DFT results

Ca2Cu3O4Br2 [No. 139] by r2SCAN+rVV10 -> average volume per atom 16.5 Å³ per atom
NaAlS2 [P-3m1] by DFT-r2SCAN -> average volume per atom 17.9 Å³ per atom
ScAl3O6 [P2] by DFT-r2SCAN -> average volume per atom 9.3 Å³ per atom
θ-CuGa2 by DFT-r2SCAN -> average volume per atom 15.2 Å³ per atom [experiment: volume = 15.59 Å³/atom (diffraction)]
RhPd3Cu4 [Im-3m] by DFT-r2SCAN -> average volume per atom 13.1 Å³ per atom
LiPbBr3 [No. 148] by r2SCAN+rVV10 -> average volume per atom 29.6 Å³ per atom
MnO2 [No. 12] by r2SCAN+U -> average volume per atom 12.2 Å³ per atom [experiment: MnO2 (P42/mnm): volume = 9.30 Å³/atom (diffraction)]
CaCdCl2F2 [P4mm] by DFT-r2SCAN -> average volume per atom 16.6 Å³ per atom